We ran DFT (r2SCAN) on MnCoRhSb (space group F-43m) and found that its magnetic moment per atom is 1.50 Bohr magnetons per atom. In experiments on MnCoRhSb (alloy, F-43m), the saturation moment per atom is 1.375 μB (5 K, SQUID magnetometry). We ran DFT (r2SCAN) on Cu3 O5 Zn2 (space group C2/m) and found that its magnetic moment per atom is 0.00 Bohr magnetons per atom. When Y4Mg4Co7Ir (space group Cmm2) is calculated with DFT-PBEsol (remark: the magnetic order is undecided), the magnetic moment per atom is 0.52 Bohr magnetons per atom. We ran DFT (r2SCAN) on Ga5 Nb1 Ru6 (space group Cmmm) and found that its magnetic moment per atom is 0.00 Bohr magnetons per atom.